First-principles data

compound, symmetry, case, functional, V/N [Å^3/atom], measured
CdSiN2, R3m, -, PBE+D3, 12.3, -
Zn7S4Se3, R3m, -, PET-OMat-S (machine-learned potential), 21.6, -
orthorhombic NaH2OCl, Cmcm, -, GGA-PBEsol, 13.7, -
orthorhombic TlGaPAs, Pmm2, +2% strain applied along the [001] axis, DFT-LDA, 24.3, -
monoclinic Cd3Al2SnO8, Cm, -, GGA-PBEsol, 12.2, -
Cd3Cr4O6F6, I-43m, -, PBE+U, 18.3, -
LaMn4Al8, I4/mmm, -, GGA-PBEsol, 15.4, -
rhombohedral SnZnS2, R3m, -, DFT-LDA, 22.9, -
orthorhombic Sc2HfGeO7, Cmc21, -, GGA-PBE, 12.1, -
Zn3Bi2S2Cl8, C2/m, -, PET-MAD-S 1.6 (machine-learned potential), 24.2, -
monoclinic Cu2ZnSnSSe3, Cm, (001)-plane biaxial strain: +3%, PBE+D3, 22.8, -
tetragonal La2CuS4, I4/mmm, -, SevenNet-0 (machine-learned potential), 21.9, La2CuS4 (P21/c): volume 21.90 Å³/atom (diffraction)